Within r2SCAN, Fe7Si2O12 (space group C2/c, no. 15) is found to have a magnetization M of 1.43 Bohr magnetons per atom.
Zn2FeMn (space group I4/mmm, no. 139) (pressure: 3 GPa) was studied in HSE06, where its magnetization M equals 1.70 Bohr magnetons per atom.
MnSrTeO6 (space group P312, no. 149) was studied in SCAN+rVV10, where its magnetization M equals 0.33 Bohr magnetons per atom.
GaMnVC (space group P-3m1, no. 164) was studied in PBEsol, where its magnetization M equals 0.56 Bohr magnetons per atom.
Within PBEsol, CoU2S5 (space group C2/c, no. 15) is found to have a magnetization M of 0.45 Bohr magnetons per atom.
TiMnCl6 (space group R-3, no. 148) was studied in r2SCAN, where its magnetization M equals 0.62 Bohr magnetons per atom.
Within PBEsol, InRhPu (space group P-62m, no. 189) (remark: not the ground state) is found to have a magnetization M of 1.74 Bohr magnetons per atom.
MnNbZn6 (space group P4/mmm) was studied in HSE12s, where its magnetization M equals 0.43 Bohr magnetons per atom.
Within optPBE-vdW, IrU (space group P21/c, no. 14) (uniaxial strain ∥ [010]: +1.5%) is found to have a magnetization M of 0.68 Bohr magnetons per atom. Experimentally, unstrained IrU (P21/c) has a saturation moment per atom of 0.25 μB (2 K, magnetisation along the easy axis).
CsKMoOF5 (space group Imm2) (+2% biaxial strain in the (010) plane) was studied in HSE06, where its magnetization M equals 0.11 Bohr magnetons per atom.
Cu3V4LaO12 (space group C2/m, no. 12) was studied in r2SCAN, where its magnetization M equals 0.06 Bohr magnetons per atom.
CrAl3 (space group I4/mmm) (-1% uniaxial strain along [001]) was studied in HSE06 (remark: not the ground state), where its magnetization M equals 0.67 Bohr magnetons per atom.
Within vdW-DF2, CuCoBa2N2 (space group Pmmm, no. 47) is found to have a magnetization M of 0.00 Bohr magnetons per atom.
Ni2Pd (space group P-3m1, no. 164) ((0001) biaxial strain, ε = +0.75%) was studied in PBEsol, where its magnetization M equals 0.56 Bohr magnetons per atom.
Within r2SCAN, FeZrH (space group Pmma, no. 51) is found to have a magnetization M of 0.35 Bohr magnetons per atom.
Within HSE12s, Ni2Pt2Co3Mn (space group P-4m2, no. 115) is found to have a magnetization M of 1.62 Bohr magnetons per atom.
Within vdW-DF-C09, Au3V (space group Pm-3m, no. 221) is found to have a magnetization M of 0.85 Bohr magnetons per atom.
CuCoTi (space group I4mm, no. 107) ((001) biaxial strain, ε = +0.8%) was studied in r2SCAN, where its magnetization M equals 0.23 Bohr magnetons per atom.
FeCoPt4Ni4 (space group P4mm) was studied in PBEsol, where its magnetization M equals 0.87 Bohr magnetons per atom.
Within PBEsol, BiFeCu (space group P4/nmm, no. 129) (under uniaxial strain of +1.6% in the [001] direction, other dimensions fixed) is found to have a magnetization M of 0.81 Bohr magnetons per atom.
SnAu2Mn (space group Fm-3m, no. 225) was studied in OFR2, where its magnetization M equals 1.06 Bohr magnetons per atom.
InNi3 (space group P63/mmc, no. 194) (under uniaxial strain of -2.4% in the [0001] direction, other dimensions fixed) was studied in PBEsol, where its magnetization M equals 0.11 Bohr magnetons per atom.
Within r²SCAN+rVV10, Al3Cu2Co2 (space group I4mm, no. 107) is found to have a magnetization M of 0.18 Bohr magnetons per atom.
Au2V (space group Cmcm, no. 63) ((010) biaxial strain, ε = +3.6%) was studied in optB86b-vdW, where its magnetization M equals 0.00 Bohr magnetons per atom.